DFT results

At the WC level, HfAuCuZn [F-43m] shows a volume of 16 Å³ per atom.

At the BEEF-vdW level, TiWN [Imma] shows a volume of 12 Å³ per atom.

At the GGA-PBEsol level, Ba2Sr2Ti2Te7Se [P1] (at p = 6 GPa) shows a lowest optical phonon at the zone centre (negative if imaginary) of 30.78 cm⁻¹.

According to r²SCAN, AcBr2I [Cmcm] (+3% strain along [010], no Poisson relaxation) (remark: without LO-TO splitting) has a highest zone-center phonon of 145 cm⁻¹.

According to GGA-PBEsol, CsNaCdS2 [I-4m2] has a formation energy of -1.0 eV per atom.

According to EAM (force field), CoNi5 [Cmmm] (remark: without LO-TO splitting) has a highest zone-center phonon of 319 cm⁻¹.

Experimentally, Ta3N5 (Cmcm) has a volume of 12.73 Å³/atom (diffraction). At the HSE level, anosovite-type tantalum(V) nitride shows a volume of 13 Å³ per atom.

According to MACE-MPA-0 (machine-learned potential), FeAuF6 [R-3] (+0.8% biaxial strain in the (10-10) plane) has an energy relative to the unstrained cell of -20.03 meV/atom and a mean in-plane stress, positive in tension of -1.031 GPa.

At the HSE level, Ta6GaSi [Pm-3] shows a formation energy of -0.2 eV per atom.

According to GW (G₀W₀@r²SCAN), GaAl4N5 [Immm] (at p = 6 GPa) has a calculated smallest direct gap of 5.426 eV.

At the GGA-PBEsol level, yttrium nickel borocarbide [I4/mmm] (-1.2% equibiaxial strain in (100)) shows an electron-phonon coupling constant λ of 0.484 and an electrons' mean free path at 300 K of 4.918 nm.

According to r²SCAN, ZrVB4 [P6/mmm] has a density of states within about 0.2 eV of the Fermi level of 0.304 states/eV per atom, a Drude plasma energy (mean over directions) of 5.809 eV, a Drude plasma energy (in the basal plane) of 6.155 eV, a Drude plasma energy (along c) of 5.045 eV, a resistivity times mean free path, ρλ (mean over directions) of 9.262 10⁻¹⁶ Ω m² and a resistivity times mean free path, ρλ (in the basal plane) of 8.317 10⁻¹⁶ Ω m².